| formula | space group | case | functional | remark | volume [Å³ per atom] | lab value |
|---|---|---|---|---|---|---|
| La3ScO6 | R3 | - | PET-OMAD-S+D3(BJ) (machine-learned potential) | - | 17 | - |
| TaV2N3 | P-3m1, no. 164 | - | SevenNet-l3i5 (machine-learned potential) | - | 9 | - |
| trigonal Te | P3121 | - | PET-MAD-S 1.6+D3(BJ) (machine-learned potential) | - | 35 | volume = 33.94 Å³/atom (diffraction) |
| TaNBr | Cmmm | at 4 GPa | SevenNet-0 (machine-learned potential) | - | 16 | - |
| Ti2AgAl | P4/mmm, no. 123 | - | GGA-PBE | - | 17 | - |
| In4P2AsSb | R3m, no. 160 | - | GGA-PBEsol | - | 28 | - |
| B2 NiMn | - | - | MACE-MPA-0 (machine-learned potential) | - | 13 | volume = 13.23 Å³/atom (diffraction) |
| CdZn2In2O6 | R3m, no. 160 | - | GGA-PBEsol | - | 13 | - |
| GeSiCSn | R3m, no. 160 | +2.4% biaxial strain in the (10-10) plane | GGA-PBE | - | 20 | - |
| TiTaC2 | P2/m | +1.5% uniaxial strain along [001] | r²SCAN | - | 11 | - |
| MnZn | Pm-3m, no. 221 | - | PET-OMat-S (machine-learned potential) | not the ground state | 14 | volume = 14.47 Å³/atom (diffraction) |
| ScAlO3 | C2/m, no. 12 | -3% uniaxial strain along [010] | rigid-ion Morse (force field) | - | 10 | unstrained ScAlO3 (Pnma): volume = 9.30 Å³/atom (diffraction) |
| brookite (TiO2) | - | -1.5% uniaxial strain along [010] | rigid-ion Morse (force field) | - | 11 | unstrained TiO2 (Pbca): volume = 10.72 Å³/atom (diffraction) |
| Ti3Nb2N5 | R-3m, no. 166 | -3.6% biaxial strain in the (10-10) plane | GGA-PBE | - | 10 | - |
| TiSnSi2O8 | P-4m2, no. 115 | - | SevenNet-0 (machine-learned potential) | - | 22 | - |
| wurtzite AlAs | - | -0.75% uniaxial strain along [1-100] | GFN1-xTB (tight binding) | - | 22 | unstrained AlAs (F-43m): volume = 22.67 Å³/atom (diffraction) |